When MgZn2WO6 in R3 is calculated with TASK, the calculated largest gap near EF is 3.474 eV and the calculated E_gap (HOMO-LUMO) is 3.474 eV.
We ran HSE06 hybrid DFT on a (100)-oriented cristobalite-type GeO2 surface in P4_12_12 (film 7.5 angstroms in thickness) and found that its calculated minimum direct energy gap is 4.977 eV. As measured, bulk GeO2 (rutile, P42/mnm) has a band gap of 4.6 eV.
We ran r2SCAN+D3(BJ)-ATM on Ba8RhPt3 in R-3m and found that its density of states N(E) averaged over approximately EF ± 0.4 eV is 0.583 states/eV per atom.
We ran r2SCAN meta-GGA on Ba2Ag4Sn3Ge in Amm2 and found that its average volume per atom is 26.0 Å3/atom.
We ran DFT (PBEsol) on Ag2GaBS4 in I-4 and found that its electron effective mass is 0.19 m0.
When a Ga atom occupying a Mg lattice site in wolframite-type MgMoO4 in P2/c (1 out of 4) is calculated with N12-SX, the calculated largest gap near EF is 2.935 eV, the calculated E_gap (HOMO-LUMO) is 0.708 eV, the net magnetic moment of the simulation cell (spin only) is 0.996 μB and the largest atomic spin magnetic moment is 0.692 μB. Experimentally, MgMoO4 (C2/m) has an optical gap of 4.97 eV (the energy at which the edge's Urbach tails converge, from 100 to 500 K, by optical absorption, on a single crystal).
We ran HSE12s on a Mo atom occupying a vanadium lattice site in VCrB2 in Amm2 (1 out of 7) and found that its density of states N(E) averaged over approximately EF ± 0.4 eV is 0.329 states/eV per atom.
When a F atom occupying a N lattice site in pyrite-type GeN2 (12.5% F substitution) is calculated with HSE06 hybrid DFT, the calculated largest gap near EF is 3.283 eV and the calculated E_gap (HOMO-LUMO) is 3.283 eV.
When Zr2CuZn6 in P-3m1 is calculated with r2SCAN+SOC, the average volume per atom is 15.6 Å3/atom.
We ran mBEEF on a (001)-oriented YZr4N4 surface in I4/m (film 6.8 angstroms in thickness) and found that its work function Φ is 2.33 eV.
We ran DFT (PBEsol) on a Se atom occupying an O lattice site in HfZr3O in R-3m (1 out of 7) and found that its substitution energy is 4.71 eV.
When a (010)-oriented In2Al3P3As2 surface in Cm (film 6.1 angstroms in thickness) is calculated with HSE06 hybrid DFT, the surface formation energy is 0.81 J/m².
We ran rVV10 on a neutral missing C atom (site 1 of 2) in C3N in Cmmm (32-atom supercell) (remark: doubtful: the moment doesn't fit the electron count, so bands are partly filled on this k-mesh) and found that its net magnetic moment of the simulation cell (spin only) is 1.556 μB and its largest atomic spin magnetic moment is 0.313 μB.
When Sr2Ag4ZnAl3 in P-4m2 is calculated with r2SCAN+D3(BJ)-ATM+SOC, the density of states N(E) averaged over approximately EF ± 0.4 eV is 0.505 states/eV per atom.
We ran LAK on Sb substituting for Sn in Cu2ZnSnSe4 in I-42m (1 in 4) (remark: doubtful: it includes the strain energy of another functional's geometry) and found that its substitution energy is 1.14 eV.
We ran OFR2 on Sr2PdO4 in Pbam and found that its electron effective mass is 1.36 m0.
We ran HSE06@PBE on SnO2 in P1 and found that its calculated largest gap near EF is 3.972 eV and its calculated E_gap (HOMO-LUMO) is 3.972 eV. When SnO2 (P42/mnm) is measured, the band gap is 3.6 eV (bulk).
We ran DFT-LDA on Pd4Pt2Ge3 in Amm2 and found that its density of states N(E) averaged over approximately EF ± 0.4 eV is 0.222 states/eV per atom.
We ran Hartree-Fock on corundum-type In2S3 and found that its calculated largest gap near EF is 7.765 eV and its calculated E_gap (HOMO-LUMO) is 7.765 eV. In experiments on In2S3 (beta, tetragonal, I41/amd), the band gap is 2.0 eV (single crystal, optical absorption).
When ordered In0.25Al0.75N in R3m is calculated with DFT (PBEsol), the calculated minimum direct energy gap is 1.283 eV.
When a (110)-oriented Ti3Pt5 surface in P4/mmm (film 11.7 angstroms in thickness) is calculated with r2SCAN+SOC, the calculated band gap Eg is 0.00 eV.
When a (110)-oriented HfZrCoNi surface in Amm2 (film 7.6 angstroms in thickness) is calculated with HSE12s, the density of states N(E) averaged over approximately EF ± 0.2 eV is 0.651 states/eV per atom.
When a Zn atom occupying an Al lattice site in Ru2CoCu4Al in R3m (1 out of 4) is calculated with DFT (PBEsol), the density of states N(E) averaged over approximately EF ± 0.4 eV is 0.824 states/eV per atom, the spin polarisation near the Fermi level is -14.41 %, the net magnetic moment of the simulation cell (spin only) is 8.823 μB and the largest atomic spin magnetic moment is 1.594 μB.
We ran WC on SnGe5 in P-3m1 (remark: doubtful) and found that its density of states N(E) averaged over approximately EF ± 0.4 eV is 0.138 states/eV per atom.